Computed values

Compound, Symmetry, Case, Method, Remark, Result, expt.
ThCoAu, P63/mmc, -, PBEsol, -, E_f -0.29 eV/atom, -
CaZrNP, R3m, "(11-20) surface, 5.3 Å film", PET-OMat-S (machine-learned potential), -, specific surface energy 1.03 J/m², -
tetragonal Ge₄Mo₃Si₄Ta, I4mm, -, MACE-MPA-0 (machine-learned potential), -, V/N 14.6 Å³ per atom, -
orthorhombic PZT 50/50 (Pb₂ZrTiO₆), Amm2, "(010) face, d_slab = 12.0 Å", PBE, -, theoretical Eg (direct) 2.518 eV, -
rhombohedral CMo₃P₂, R32, "O substitutional on C (O_C), sublattice concentration 1/4", PBE, doubtful: it includes the strain energy of another functional's geometry, substitutional energy -1.11 eV, -
hexagonal ordered InTe₀.₅Se₀.₅, P6₃mc, -, MACE-MPA-0+D3(BJ) (machine-learned potential), -, elastic tensor component C44 6.05 GPa; polycrystalline Poisson's ratio ν (Hill average) 0.311, -
alpha-germanium selenide, -, "two-dimensional structure, 4-layer slab", rev-vdW-DF2, -, electron affinity 3.89 eV, GeSe (Pnma): electron affinity = 4.27 eV (ionisation energy less the band gap)
Hf2ZrSeS5, -, sheet, PET-MAD-S 1.6 (machine-learned potential), -, E_mix (reference: Hf₂ZrS₆ and Hf₂ZrSe₆ sheets of the same type) 0.463 meV per atom, -